First-principles data

crystal; symmetry; system; functional; remark; result; experiment
BaThO3; Imma; -; HSE06 hybrid DFT; -; theoretical band gap 5.11 eV; -
La2Be3H12; Im-3m, No. 229; -; r2SCANh; -; density 3.02 g/cm³; -
NiPS; P21/c, No. 14; -; DD-r2SCANH; -; theoretical band gap 0.70 eV; -
Li2ZnCl4; I-4, No. 82; -; DD-r2SCANH with spin-orbit coupling; -; excess of the least direct gap over the band gap by DD-r2SCANH 0.00 eV; -
BiFeO3; R-3, No. 148; -; r2SCAN+U; -; bulk modulus 35 GPa; BiFeO3 (R3c): bulk modulus 100 GPa (powder, synchrotron XRD in a diamond anvil cell at room temperature)
Cr5Ga3; I4/mcm, No. 140; -; r2SCAN meta-GGA; -; "largest atomic moment 3.16 μB; magnetisation 0.00 T; size of the spin polarisation at Fermi level 0.0 %; lead of parallel spins over the best other order -508 meV per magnetic atom"; -
MnPoO3; Pnma, No. 62; -; r2SCAN+U; -; "largest altermagnetic splitting 0.07 eV; mean altermagnetic splitting 0.015 eV; lead of the best altermagnetic order over the best other 3.4 meV per magnetic atom"; -
K2HgSnTe4; I-42m, No. 121; -; r2SCAN+rVV10; -; "density 5.58 g/cm³; cohesive energy 2.70 eV/atom"; -
K2CuO3; Immm, No. 71; -; r2SCAN meta-GGA; -; "density 3.20 g/cm³; energy above competing phases 188 meV/atom; cohesive energy 3.33 eV/atom"; -
Li5V3O8; C2, No. 5; -; r2SCAN+U; -; energy of formation -2.46 eV/atom; -
LiEuSb; Pnma, No. 62; -; DFT (PBE); -; "largest atomic moment 6.84 μB; magnetisation 1.05 T; size of the spin polarisation at Fermi level 100 %; lead of parallel spins over the best other order 19 meV per magnetic atom"; -
Hg2CdS3; C2; -; DD-RSH-CAM with spin-orbit coupling; -; theoretical excess of the least direct gap over the band gap by DD-RSH-CAM 0.03 eV; -
SbTeI; P-4m2, No. 115; -; r2SCAN+D4; -; energy of formation -0.21 eV/atom; SbTeI (C2/m): formation enthalpy -55.9 kJ/mol (at 298 K, by electromotive force measurements)
MnCo2; I4/mmm, No. 139; -; DFT (PBE); -; volume 11.1 Å³/atom; -
WOsB4; Pmma; -; DFT (PBE); -; bulk modulus 325 GPa; -
MnSe; P-3m1; -; HSE06 hybrid DFT; -; theoretical least direct gap 2.75 eV; MnSe (F-43m): band gap 3.4 eV (film)
PtCuAl; P4/nmm, No. 129; -; r2SCAN meta-GGA; -; volume 13.9 Å³/atom; -
Mn16O31; Fmm2, No. 42; -; r2SCAN+U; -; energy of formation -1.82 eV/atom; -
KMn4O8; C2/m; -; HSE06 hybrid DFT; -; energy of formation -1.76 eV/atom; -
TaNSe; P4/nmm, No. 129; -; r2SCAN+rVV10; -; volume 16.3 Å³/atom; -
Ba2Ni5As7; P-4m2, No. 115; -; r2SCAN meta-GGA; -; volume 20.3 Å³/atom; -
Ba2NiIrO6; C2/m, No. 12; -; r2SCAN+U; -; density 7.54 g/cm³; -
YRhPtSi2; P4/nmm, No. 129; -; r2SCAN meta-GGA; -; volume 16.8 Å³/atom; -
Cs3Sr2Cl7; I4/mmm, No. 139; -; HSE06 hybrid DFT; -; theoretical band gap 6.18 eV; -
Ca2FeH6; Fm-3m, No. 225; -; QSGW with the vertex; -; "band gap by QSGW with the vertex 3.50 eV; least direct gap by QSGW with the vertex 3.50 eV"; -
ErPt3; Pm-3m; -; DFT (PBE); -; "density 18.15 g/cm³; energy above competing phases -134 meV/atom; states at Fermi level 0.80 per eV per atom"; -
CaMgZnN2; P3m1, No. 156; -; HSE06 hybrid DFT; -; net moment 0.00 μB/atom; -
Rb2TlScCl6; Fm-3m, No. 225; spin polarisation off; r2SCAN+rVV10; -; "density 3.25 g/cm³; cohesive energy 3.77 eV/atom"; -
Mn7Be4Si10; I4/mmm; -; DFT (PBEsol); the magnetic order is undecided; "largest atomic moment 1.17 μB; magnetisation 0.06 T; size of the spin polarisation at Fermi level 49 %; lead of parallel spins over the best other order 0.0 meV per magnetic atom"; -
NaSbO3; Imma; -; r2SCAN meta-GGA; -; net moment 0.00 μB/atom; -
PdGa2S4; C2/m, No. 12; -; r2SCAN+rVV10; -; energy of formation -0.64 eV/atom; -
CoFe2S6; P21, No. 4; -; r2SCAN+rVV10; -; theoretical least direct gap 0.05 eV; -